Computed values

[DFT-r2SCAN] face-centered cubic Rh: cell volume per atom = 13.9 A^3/atom [experiment: volume = 13.75 Å³/atom (diffraction)]